Crystal, Space group, Case, experiment, Theory, Remark, Volume [Å³ per atom]
Ba2AlBiO6, Fm-3m, -, -, DFT (PBEsol), -, 13
Ti3Ru2NiGa2Al, Amm2, -, -, DFT (r2SCAN), -, 15
iridium monosilicide, P2_1/c, ε_biax = -2.4% in the (001) plane, unstrained IrSi (Pnma): volume 13.99 Å³/atom (diffraction), PET-OMat-S (machine-learned potential), -, 14
Sn2Pb5Si, Pmm2, -, -, DFT (r2SCAN), -, 37
AlGeS3, P-31m, -, -, PET-OMAD-S+D3(BJ) (machine-learned potential), -, 19
ordered Rb2Zr0.5Ti0.5Sb2, I222, -, -, DFT (r2SCAN), -, 43
RbKHgTe, F-43m, -, -, optB88-vdW, -, 37
GaInCr2O8, P-3m1, -, -, MS-PBEl, -, 16
In2Ga4P3Sb3, P3m1, -, -, PET-OMAD-S (machine-learned potential), -, 26
LaPd2Al2, P4/nmm, -, -, optB88-vdW, -, 20
ordered CdPbSb0.5P0.5As, P1, -, -, DFT (PBEsol), -, 30
BaScCuSe3, Cmcm, uniaxially strained by -3% along [100], -, SevenNet-l3i5 (machine-learned potential), -, 24
BaSb3, P2_1/c, ε_biax = -3.6% in the (001) plane, -, DFT (PBEsol), -, 33
AcAgTeO6, P312, -, -, DFT (r2SCAN), -, 15
YFe4Cu3O12, Im-3, spins parallel, "YFe4Cu3O12 (Im-3): volume 9.76 Å³/atom (300 K, diffraction)", AM05, doubtful, 9
BaLa2O2, I4/mmm, ε_biax = +1% in the (110) plane, -, DFT (r2SCAN), -, 35
O2BrF, Cc, -, -, r²SCAN+D3(BJ), doubtful: two programs disagree under rev-vdW-DF2, 16
LiSr2AuO4, P4/mmm, ε_biax = -2% in the (001) plane, -, DFT (r2SCAN), -, 14
PbGe3SSe3, Cm, -, -, hybrid DFT (HSE06), -, 25
PtCuGaIn, F-43m, -, -, hybrid DFT (HSE06), -, 16
Eu3SnZnTe5, R3m, at 1 gigapascals, -, PET-OMat-S (machine-learned potential), -, 32
HfSiO4, Cmmm, -, HfSiO4 (I41/amd): volume 10.73 Å³/atom (diffraction), DFT (PBEsol), -, 10
Hg7In, Fm-3m, -, -, HISS, -, 26
ordered In0.6Al0.4P0.4Sb0.6, R3m, uniaxially strained by +1.2% along [1-100], -, DFT (r2SCAN), -, 29
ordered Mn3Si0.5Ge0.5C, I-42m, ε_biax = +3% in the (001) plane, -, r²SCAN+rVV10, -, 12
Sr3PbCu2O6, P1, ordered variant in Cm, -, HSE12s, doubtful: this method may have relaxed the cell to another structure than the given one, 15
MgZn5S4Se2, P3m1, at 1 gigapascals, -, PET-OMat-S (machine-learned potential), -, 21
VNi, Pm-3m, -, -, r²SCAN+rVV10, -, 12
Cd3Zn3S2Se4, Pm, -, -, DFT (PBEsol), -, 24
Ni2Pd2In5Bi, P3m1, -, -, r²SCAN+rVV10, -, 19
NbMo3, P21/m, -, -, DFT (PBEsol), -, 16
GeIrF6, R-3, -, -, DFT (r2SCAN), -, 13